Simulation summary

InGa4As2Sb3 [R3m], +1.5% strain along [0001], no Poisson relaxation
functional: PET-OMat-S (machine-learned potential)
remark: without LO-TO splitting
maximum zone-center phonon frequency (no LO-TO splitting): 233 1/cm

Ti3Pt4 [I4/mmm], same cell size and shape as Ti3Cu4
functional: EAM (force field)
remark: doubtful: it relaxed to a cell whose proportions differ from the given one's by over 8%; without LO-TO splitting
maximum zone-center phonon frequency (no LO-TO splitting): 318 1/cm

FeNi5 [Cmmm], same cell size and shape as PdNi5
functional: r2SCAN meta-GGA
remark: without LO-TO splitting
maximum zone-center phonon frequency (no LO-TO splitting): 257 1/cm

CdGa2SnAs4 [I-42m]
functional: DFT (PBEsol)
remark: without LO-TO splitting
maximum zone-center phonon frequency (no LO-TO splitting): 240 1/cm

δ′-niobium nitride, +0.5% (11-20) biaxial strain
functional: HSE06 hybrid DFT
remark: without LO-TO splitting
maximum zone-center phonon frequency (no LO-TO splitting): 685 1/cm

Ba2SrIn2O6 [C2/m]
functional: r2SCAN meta-GGA
remark: without LO-TO splitting
maximum zone-center phonon frequency (no LO-TO splitting): 668 1/cm

Sr2LaFeO6 [Fm-3m]
functional: PBEsol+U
remark: not the ground state; without LO-TO splitting
maximum zone-center phonon frequency (no LO-TO splitting): 699 1/cm

MoPAs [C2/m]
functional: PET-MAD-S 1.6 (machine-learned potential)
remark: without LO-TO splitting
maximum zone-center phonon frequency (no LO-TO splitting): 349 1/cm

Rb2RuClBr5 [I4mm], on the lattice of Cs2RuClBr5
functional: DFT (PBEsol)
remark: without LO-TO splitting
maximum zone-center phonon frequency (no LO-TO splitting): 301 1/cm

SbNbO4 [Cmc21], -1.6% biaxial strain in the (001) plane
functional: DFT (PBEsol)
remark: without LO-TO splitting
maximum zone-center phonon frequency (no LO-TO splitting): 886 1/cm

NbGaN2 [P3m1]
functional: PET-MAD-S 1.6 (machine-learned potential)
remark: without LO-TO splitting
maximum zone-center phonon frequency (no LO-TO splitting): 722 1/cm

BaCuAlSi2 [I-4m2]
functional: DFT (PBEsol)
remark: without LO-TO splitting
maximum zone-center phonon frequency (no LO-TO splitting): 358 1/cm

MgAu2Sn [Pm]
functional: SevenNet-l3i5 (machine-learned potential)
remark: doubtful; without LO-TO splitting
maximum zone-center phonon frequency (no LO-TO splitting): 186 1/cm

CdZn2S2Se [C222], +1.5% (001) biaxial strain
functional: Stillinger-Weber (force field)
remark: doubtful: it relaxed to a cell whose proportions differ from the given one's by over 8%; without LO-TO splitting
maximum zone-center phonon frequency (no LO-TO splitting): 384 1/cm

YTiPt [P4/nmm]
functional: DFT (PBEsol)
remark: without LO-TO splitting
maximum zone-center phonon frequency (no LO-TO splitting): 295 1/cm

BaScGeF [P4/nmm], +2% biaxial strain in the (110) plane
functional: DFT (PBEsol)
remark: without LO-TO splitting
maximum zone-center phonon frequency (no LO-TO splitting): 254 1/cm

anatase titanium dioxide, ε_[001] = -0.8%, uniaxial
functional: r2SCAN meta-GGA
remark: without LO-TO splitting
maximum zone-center phonon frequency (no LO-TO splitting): 627 1/cm
measured: unstrained TiO2 (anatase, I41/amd): highest zone-centre phonon 639 cm⁻¹ (powder, Raman)

lead telluride [P6_3/mmc], ε_[11-20] = +0.8%, uniaxial
functional: GAM
remark: without LO-TO splitting
maximum zone-center phonon frequency (no LO-TO splitting): 94 1/cm
measured: unstrained PbTe (rocksalt, Fm-3m): highest zone-centre phonon 25.81 cm⁻¹ (single crystal, 100 K, inelastic neutron scattering)

Heusler MnFe2Ge
functional: r2SCAN meta-GGA
remark: doubtful; without LO-TO splitting
maximum zone-center phonon frequency (no LO-TO splitting): 296 1/cm

Mg2BN2Br [C2/c], at 8 GPa
functional: DFT (PBEsol)
remark: without LO-TO splitting
maximum zone-center phonon frequency (no LO-TO splitting): 1803 1/cm

GaAlAs2 [P3m1]
functional: DFT (PBEsol)
remark: without LO-TO splitting
maximum zone-center phonon frequency (no LO-TO splitting): 355 1/cm

NbCoNiAl [F-43m], ε_[111] = +2%, uniaxial
functional: r2SCAN meta-GGA
remark: without LO-TO splitting
maximum zone-center phonon frequency (no LO-TO splitting): 312 1/cm

Mg2HgZn2Se5 [R3m], ε_[11-20] = +1%, uniaxial
functional: DFT (PBEsol)
remark: without LO-TO splitting
maximum zone-center phonon frequency (no LO-TO splitting): 317 1/cm

silver aluminum sulfide [P-4m2]
functional: DFT (PBEsol)
remark: without LO-TO splitting
maximum zone-center phonon frequency (no LO-TO splitting): 456 1/cm